First-principles data

Ba2ZrTiO6 (P4/mmm) was studied in PBEsol, where its volume equals 13.6 Å³ per atom.

CaB6 (Pm-3m) (-1.5% [001] uniaxial strain) was studied in AM05, where its volume equals 9.9 Å³ per atom. In experiments on unstrained CaB6 (Pm-3m), the volume is 10.17 Å³/atom (diffraction).